Simulation summary

DFT (r2SCAN) predicts that tetragonal Ag4CuAu3P4 (I-42m) has a cell volume per atom of 18 Å³ per atom.
DFT (r2SCAN) gives tetragonal TaGe2 (I4/mmm) (lattice fixed to that of MoGe2) a ρ_0λ within the basal plane of 11.90 10⁻¹⁶ Ω m² and an out-of-plane (c-axis) ρλ product of 17.06 10⁻¹⁶ Ω m².
LDA+SOC gives tetragonal MgY2Rh (P4/mmm) a calculated energy band gap of 0.0 eV.
LAK predicts that trigonal TaWSiC3 (P3m1) (remark: doubtful: it includes the strain energy of another functional's geometry) has a ΔE_f of 0.2 eV per atom.
When CdAl2S4 (I-4) is measured, the band gap is 3.82 eV (single crystal, 295 K, transmittance and reflectance). hybrid DFT (HSE06) predicts that tetragonal CdAl2S4 (P-42m) has a calculated energy band gap of 3.4 eV.
hybrid DFT (HSE06) predicts that monoclinic Be2Si2P3Bi (C2) has a ΔE_f of -0.2 eV per atom.
GLLB-SC gives Cu2CdHfSe2Te2 (Fmm2) (+1% biaxial strain in the (001) plane, other dimensions held) a calculated energy band gap of 1.6 eV.
Experimentally, SiC (P3m1) has a volume of 10.34 Å³/atom (diffraction). Tersoff (force field) predicts that 15R-SiC (R3m) has a cell volume per atom of 10 Å³ per atom.
hybrid DFT (HSE06) gives orthorhombic CaO2 (Immm) a softest optical mode frequency at q = 0 (negative if unstable) of 227.9 cm⁻¹.
MGGAC gives tetragonal Co2Ni3Ag (P4/mmm) (biaxially strained by -0.75% in the (001) plane) a total magnetic moment per atom of 1.0 μB/atom.
MS2 predicts that tetragonal YInGa2N4 (I-4) has a calculated energy band gap of 1.4 eV.
r²SCAN+D3(BJ) gives hexagonal AgCu6In (P-6m2) a ΔE_f of 0.0 eV per atom.